{"formula": "rutile-type SiO2", "xc": "BKS (force field)", "relative total energy (I-4m2 phase taken as zero) [meV atom⁻¹]": -340.2}
{"formula": "Ti3TaCo8", "sg": "No. 160", "xc": "GGA-PBEsol", "ΔEf [eV/atom]": -0.33}
{"formula": "GeSiO4", "sg": "C2221", "case": "+3% biaxial strain in the (001) plane, other dimensions held", "xc": "GGA-PBEsol", "energy relative to the unstrained structure [meV atom⁻¹]": 3.828, "avg. in-plane stress (+ = tension) [GPa]": 1.486}
{"formula": "L10 FeNi", "sg": "P4/mmm", "case": "at 1.5 GPa", "observed": "FeNi (P4/mmm) at ambient pressure: volume 11.49 Å³/atom (diffraction)", "xc": "EAM (force field)", "average volume per atom [Å³ per atom]": 11.2}
{"formula": "Lu2AgTl", "sg": "No. 225", "case": "under 4.5 GPa pressure", "xc": "r²SCAN", "remark": "doubtful: the pseudopotential, basis or grid may have caused an error", "lowest zone-center optical phonon frequency (negative if imaginary) [cm^-1]": 74.76}
{"formula": "Pb2Ge3C5", "sg": "No. 5", "xc": "GGA-PBEsol", "average volume per atom [Å³ per atom]": 14.4}
{"formula": "sphalerite (ZnS)", "case": "(001)-plane biaxial strain: +1.6%", "observed": "unstrained ZnS (zincblende, F-43m): hole mass 0.59 m_e (300 K)", "xc": "GLLB-SC", "hole effective mass mh* harmonically averaged over directions [m_0]": 0.411}
{"formula": "B2 VRu", "observed": "volume 13.50 Å³/atom (diffraction)", "xc": "PET-MAD-S 1.6 (machine-learned potential)", "average volume per atom [Å³ per atom]": 13.4}